| formula | space group | theory | ΔE<sub>f</sub> [eV atom⁻¹] | expt. |
|---|---|---|---|---|
| B11 TiAg | P4/nmm, tetragonal | r2SCANh | 0.0 | formation enthalpy = -3.199 kJ/mol (powder, direct synthesis calorimetry) |
| Ce<sub>2</sub>GeBr<sub>2</sub> | R-3m, rhombohedral | r2SCAN+rVV10 | -1.6 | - |
| RbBi2 | Fd-3m | HSE06, corrected for spin-orbit coupling | -0.3 | - |
| D-type Er<sub>2</sub>S<sub>3</sub> | - | r2SCAN0 | -2.5 | - |
| RhSb3 | Im-3 | revTPSS | -0.4 | formation enthalpy = -140 kJ/mol (by direct synthesis calorimetry) |
| Sr<sub>5</sub>Ge<sub>2</sub>As | I4/mcm, tetragonal | DFT (r2SCAN) | -0.9 | - |
| BiCu<sub>2</sub>NpO<sub>2</sub>S<sub>2</sub> | P4mm, tetragonal | DFT (r2SCAN) | -1.4 | - |
| Ca<sub>5</sub>Si<sub>2</sub>P | I4/mcm, tetragonal | DFT (r2SCAN) | -0.8 | - |
| Heusler Pd<sub>2</sub>TiSn | - | MS2 | -0.7 | - |
| Ba<sub>2</sub>MgIr | R3m, rhombohedral | r2SCAN+rVV10 | -0.2 | - |
| CsTi<sub>3</sub>Bi<sub>5</sub> | P6/mmm, hexagonal | r2SCAN0 | -0.4 | - |
| PbAu<sub>3</sub>O<sub>6</sub> | C2/m, monoclinic | DFT (r2SCAN) | -0.4 | - |
| Ba<sub>6</sub>Ge<sub>2</sub>N | P2<sub>1</sub>/c, monoclinic | DFT (r2SCAN) | -0.6 | - |
| Sr4SnP | P4/mmm | DFT (r2SCAN) | -0.9 | - |
| Cs2NiI4 | P4/mmm | r2SCAN+U+rVV10 | -1.0 | - |
| La<sub>2</sub>AlGe | Amm2, orthorhombic | DFT (r2SCAN) | -0.8 | - |